We ran EAM (force field) on Fe2Co2PtNi7 (Pmm2) (+1.5% biaxial strain in the (001) plane) and found that its volume per atom is 11.3 Å³ per atom.

When ScHO2 (Cmc21) (at 6 GPa) is calculated with rev-vdW-DF2, the volume per atom is 9.9 Å³ per atom.

When Cd2SnGeAs4 (P1) is calculated with PET-OMat-S (machine-learned potential), the volume per atom is 28.3 Å³ per atom.

We ran PBE+U on CsK2VF7 (P4/mbm) and found that its volume per atom is 18.2 Å³ per atom.

We ran WC on Li3Cu (Pm-3m) and found that its volume per atom is 14.6 Å³ per atom.

When InSi2NbO8 (I-4m2) is calculated with GGA-PBEsol, the volume per atom is 10.6 Å³ per atom.

We ran GGA-PBEsol on CoCu3Al8 (C2) (+1.5% biaxial strain in the (001) plane) and found that its volume per atom is 14.3 Å³ per atom.

We ran PET-MAD-S 1.6 (machine-learned potential) on LiCrRu2 (Fm-3m) (+1% biaxial strain in the (001) plane) and found that its volume per atom is 12.3 Å³ per atom.

When TaWTe4 (P-6m2) (-3% biaxial strain in the (0001) plane) is calculated with LDA, the volume per atom is 23.5 Å³ per atom.

When CuPt-ordered Ga2PAs (+1.5% biaxial strain in the (11-20) plane) is calculated with PET-OMat-S (machine-learned potential), the volume per atom is 22.8 Å³ per atom.

When alpha-quartz SiO2 (P3221) is calculated with r2SCAN+D3(BJ)-ATM, the volume per atom is 12.4 Å³ per atom. In experiments on it, the volume is 12.56 Å³/atom (diffraction).

When HgZn3S2Se2 (Amm2) (+2% biaxial strain in the (010) plane) is calculated with Stillinger-Weber (force field), the volume per atom is 23.2 Å³ per atom.